Calculated properties

r²SCAN predicts that Na3MgIn4 (P4/mmm) has a formation energy from the elements of -0.17 eV/atom.
HSE gives Y2Se3Br (Cmcm) a calculated bandgap energy of 0.00 eV.
r2SCAN+rVV10, for the best-conducting or the mean polarisation gives ZnPtMg2 (Fm-3m) an energy of the lowest-lying plasmon mode for the most conducting or the mean polarization of 14.32 eV.
HSE predicts that CuSbS2 (copper antimony disulfide) (Cmc21) has a calculated Eg^dir of 1.06 eV. Measurements on CuSbS2 (orthorhombic chalcostibite, Pnma) find a smallest direct gap of 1.41 eV (powder, UV-VIS-NIR diffuse reflectance).